Calculated properties

When Zr substituting for Nb (site 2 of 4) in TiTaNb6 in Amm2 (1 in 24) is calculated with GGA-PBEsol, the average DOS within approximately ±0.4 eV of the Fermi level is 1.435 states/eV per atom. We ran vdW-DF3-opt1 on hexagonal TiWMo2Co12 in #187 and found that its average DOS within approximately ±0.4 eV of the Fermi level is 0.934 states/eV per atom. When the (100) facet of orthorhombic YTaO4 (yttrium tantalate) in #31 (film 8.9 angstroms in thickness) is calculated with r2SCAN meta-GGA, the calculated minimum direct band gap is 3.471 eV. In experiments on bulk YTaO4 (C2/c), the band gap is 5.0 eV (transmittance). When orthorhombic MgZn2S2Se in #44 is calculated with vdW-DF2, the calculated minimum direct band gap is 2.175 eV. When tetragonal TaNb7 in #139 is calculated with HSE06 hybrid DFT, the average DOS within approximately ±0.4 eV of the Fermi level is 1.203 states/eV per atom. We ran GGA-PBEsol on tetragonal Cs3Ag2Cl3IBr in #119 and found that its formation energy per atom is -1.33 eV atom⁻¹. When the As(O) defect (site 3 of 3) in alpha-BaHfP2O8 (1 in every 32 substituted) is calculated with HSE06 hybrid DFT, the cell parameter a is 8.719 Å, the length of lattice vector b is 5.346 Å, the lattice parameter c is 8.044 Å, the mean shortest interatomic distance from the doping site is 2.221 Å and the change in average atomic volume is 3.427 %. We ran HSEsol on the (10-10) facet of rhombohedral ScRh4Ga3 in #166 (film 6.2 angstroms in thickness) and found that its calculated band gap Eg is 0.00 eV.